Simulation summary

According to DFT (LDA), an orthorhombic copper germanium selenide(010) slab (space group No. 44) (slab thickness = 11.9 Å) has a work function φ of 4.70 eV.
According to DFT-PBEsol, the (001) surface of CuAl4 (space group I4/m) (5.9 Å film) has a work function φ of 4.51 eV.
At the DFT-PBE level, the (110) surface of L10 PdAu (space group P4/mmm) (12.0 Å film) shows a work function φ of 5.31 eV.
According to DFT-PBEsol, a Ru2ZnSi(110) slab (space group No. 123) (slab thickness = 8.2 Å) has a work function φ of 4.82 eV.
At the optB86b-vdW level, a slab model of the (001) surface of molybdenum disilicide (thickness ~8 Å, Ge replacing the outermost Si atoms) shows a work function φ of 4.57 eV.
According to DFT-PBE, a slab model of the (111) surface of MnNi3 (thickness ~8 Å, Pt replacing the outermost Ni atoms) has a work function φ of 5.32 eV.
At the DFT-PBE level, a Ru2GaP(100) slab (space group No. 4) (slab thickness = 14.1 Å) shows a work function φ of 4.57 eV.
At the DFT-PBE level, a L10 NiCu(110) slab (slab thickness = 10.5 Å) shows a work function φ of 4.91 eV.
At the DFT-PBE level, the (110) surface of beta-MoGe2 (space group I4/mmm) (11.8 Å film) shows a work function φ of 4.26 eV.
According to DFT-PBEsol, a TiP-type HfAs(11-20) slab (space group No. 194) (slab thickness = 9.4 Å) has a work function φ of 4.03 eV.
At the DFT-PBEsol level, a rock-salt hafnium nitride(001) slab (slab thickness = 11.3 Å) shows a work function φ of 2.31 eV. When HfN (Fm-3m) is measured, the work function is 3.7 eV.
At the DFT-PBEsol level, an ordered In0.5Ga0.5Sb(010) slab (space group No. 8) (slab thickness = 11.4 Å) shows a work function φ of 4.30 eV.
At the DFT-PBE level, a LiNiAl2(110) slab (space group No. 225) (slab thickness = 4.2 Å) shows a work function φ of 3.79 eV.
According to DFT-PBEsol, the (001) surface of C54 TiSi2 (space group Fddd) (4.2 Å film) has a work function φ of 4.06 eV. When TiSi2 (Fddd) is measured, the work function is 4.53 eV (photoemission in ultrahigh vacuum).
According to DFT-PBE, a fluorite-type AuGa2(111) slab (slab thickness = 10.5 Å) has a work function φ of 4.27 eV.
At the DFT-PBEsol level, the (11-20) surface of TaNbCN (space group R3m) (7.8 Å film) shows a work function φ of 3.96 eV.
At the DFT-PBE level, the (10-11) surface of trigonal Te (space group P3121) (8.4 Å film) shows a work function φ of 5.19 eV. Experimentally, Te (P3121) has a work function of 4.7 eV (polycrystal, preferred literature value).
According to DFT-PBE, a MnFe6(100) slab (space group No. 12) (slab thickness = 10.1 Å) (remark: doubtful) has a work function φ of 4.34 eV.
At the PW91 level, a fcc indium(001) slab (slab thickness = 21.6 Å) shows a work function φ of 4.06 eV. In experiments on In (I4/mmm), the work function is 4.06 eV (photoemission).
According to DFT-PBE, a MnCoPd2(110) slab (space group No. 47) (slab thickness = 6.7 Å) has a work function φ of 4.67 eV.
At the DFT (LDA) level, the (100) surface of MgInAl2Si2 (space group Pmn21) (6.0 Å film) shows a work function φ of 4.28 eV.
At the DFT-PBE level, a CoAuSi2(100) slab (space group No. 31) (slab thickness = 3.5 Å) shows a work function φ of 4.74 eV.
At the DFT-PBE level, the (0001) surface of Mo3Sn (space group P63/mmc) (7.0 Å film) shows a work function φ of 4.48 eV.
According to DFT (r2SCAN), the (100) surface of Ni2TlS2 (space group I4/mmm) (7.4 Å film) has a work function φ of 4.65 eV.